Simulation summary

triclinic Al₂Si₂S₃O₃ [P1] was studied in r²SCAN, where its volume equals 14.4 Å³/atom. A neutral vacant Ge site (Va_Ge) in monoclinic SnCa₂GeSe₄ [P2/m] (32-atom cell, from the pure elements) was studied in HSE (remark: doubtful: it includes the strain energy of another functional's geometry), where its defect formation energy equals 1.23 eV. Neutral interstitial Cl (Clᵢ) in triclinic InLa₄Cl₅ [P1̄] (30-atom cell, from the pure elements) was studied in r2SCAN+SOC (remark: doubtful: it includes the strain energy of another functional's geometry), where its defect formation energy equals -3.43 eV. Within r²SCAN, the (010) surface of PdAuBi4 [P21/c] (13.6 Å film) is found to have an average nearest-neighbour interatomic distance of 2.758 angstrom, a slab thickness d between the centres of the outermost atoms of 11.70 angstrom and a min. internuclear distance of 2.721 angstrom. Within LDA, W on the Nb site (W_Nb) in tetragonal Rh₂Ru₄NbTa [P4/mmm] (1 in 4) is found to have a density of states within about 0.4 eV of the Fermi energy of 0.926 states/eV per atom. Cd on the Pd site (Cd_Pd) (next to 4 Ag and 8 Pd) in orthorhombic AgPd₃ [Cmmm] (1 in 27) was studied in SCAN+rVV10, where its density of states within about 0.4 eV of the Fermi energy equals 0.949 states/eV per atom. Within HSE, tetragonal Rh₂Sr₂GeSi [P4mm] is found to have a density of states within about 0.4 eV of the Fermi energy of 0.417 states/eV per atom. Within r²SCAN, a neutral vacant Pd site (Va_Pd) (12-fold site) in hexagonal SnPd₂ [P6̄2m] (27-atom cell) is found to have a density of states within about 0.4 eV of the Fermi energy of 0.296 states/eV per atom. Within r²SCAN, Zn on the Pt site (Zn_Pt) in orthorhombic Cu₅Ni₂Pt [Pbam] (1 in 4) is found to have a ΔE_sub of -0.14 eV. orthorhombic Sn₄PtIrCaSr [Amm2] was studied in SevenNet-l3i5 (machine-learned potential), where its polycrystalline shear wave velocity equals 1.314 km/s and its θD from the mean sound velocity equals 152.6 K. The (110) facet of tetragonal Rh₅HfY₄ [P4/mmm] (4.7 Å film) was studied in HSE, where its electron work function equals 3.34 eV. Au on the Cu site (Au_Cu) in hexagonal GaCuTi₄N₂ [P6̄m2] (1 in 4) was studied in PBEsol+DMFT, where its maximum dynamically screened moment of a d shell in the paramagnetic state equals 0.108 μ_B and its maximum equal-time d-shell moment equals 1.548 μ_B. cubic AlFeMnTi [F4̄3m] was studied in r²SCAN (remark: doubtful: it includes the strain energy of another functional's geometry), where its formation energy per atom equals -0.26 eV per atom. Within HISS, the (112̄0) facet of trigonal VCrTlI₆ [P312] (10.6 Å film) is found to have an ionization potential (IP) of 6.31 eV. A neutral vacant S site (Va_S) (site 2 of 4) in triclinic PtSn₃S₄Se₄ [P1] (24-atom cell) was studied in HSE06+D3(BJ), where its calculated largest gap near EF equals 0.419 eV and its calculated occupied-unoccupied gap equals 0.419 eV. Within N12-SX, the (100) facet of orthorhombic KRbS [Pnma] (12.2 Å film) is found to have an electron affinity (EA) of 0.79 eV. The (010) surface of Sr2Pt2In [C2/c] (8.9 Å film) was studied in GAM (remark: doubtful: it includes the strain energy of another functional's geometry), where its surface energy equals 0.76 J m-2. Within HSE, the (100) facet of monoclinic Ru₂Cr [C2/m] (18.5 Å film) is found to have an electron work function of 4.33 eV. Within optB88-vdW, a (110) film of ZnIrScY (about 10 Å thick, with Hf for the outermost Sc) is found to have a calculated band gap of 0.00 eV. The (11-20) surface of Pt2AuCu [P63/mmc] (6.9 Å film) was studied in r²SCAN, where its surface energy equals 1.75 J m-2. In on the Mg site (In_Mg) (4-fold site) in rhombohedral Mg₄RbSb₃ [R3̄m] (1 in 16) was studied in GGA-PBEsol, where its ΔE_sub equals 1.08 eV. Within HSE, the (100) surface of TiCo2Al [Imm2] (9.2 Å film) (remark: doubtful: it includes the strain energy of another functional's geometry) is found to have a surface energy of 2.66 J m-2. Within r²SCAN, Sb on the Sn site (Sb_Sn) (9-fold site) in monoclinic Sn₄Ni₂Ca₃ [C2/m] (1 in 16) is found to have a density of states within about 0.4 eV of the Fermi energy of 0.492 states/eV per atom. When RhAsS (phase not stated) is measured, the band gap is 1.2 eV. Within GGA-PBEsol, orthorhombic RhAsS [Pca2₁] is found to have a calculated band gap of 1.17 eV. When TiS3 (P21/m) is measured, the optical gap is 1.07 eV (at an unstated temperature, from the photocurrent's spectrum, on interconnected ribbons). Within HSE06+D3, a sheet of orthorhombic TiS₃ [Cmcm] (1 layer) is found to have a calculated smallest direct gap of 1.099 eV and a harmonic average of the effective mass of holes over crystal directions of 0.429 m₀. Within PET-OMAD-S (machine-learned potential), monoclinic Ga₃La [C2/m] is found to have a volume of 20.9 Å³/atom. The (110) surface of MoPAs [C2/m] (5.9 Å film) was studied in HSE12 (remark: doubtful: it includes the strain energy of another functional's geometry), where its surface energy equals 1.52 J m-2. Within GGA-PBEsol, Se substituting for Te in NiTe [R3m] (1 in 15) is found to have a density of states within about 0.4 eV of the Fermi energy of 0.543 states/eV per atom. Within GGA-PBEsol, Pb on the Sb site (Pb_Sb) in trigonal Pd₆SiSb₂ [P31m] (1 in 12) is found to have a density of states within about 0.4 eV of the Fermi energy of 0.313 states/eV per atom. Within r2SCAN+rVV10, a sheet of MnPdO4 is found to have an ionization potential (IP) of 8.21 eV. Pb substituting for Sn in SnZrNb2S8 [P3m1] (1 in 4) was studied in HSE06+D3(BJ), where its density of states within about 0.4 eV of the Fermi energy equals 0.294 states/eV per atom. Within HSE, the (11-20) surface of K4BeP2 [R-3m] (8.3 Å film) is found to have an average nearest-neighbour interatomic distance of 2.661 angstrom, a slab thickness d between the centres of the outermost atoms of 5.637 angstrom and a min. internuclear distance of 1.986 angstrom.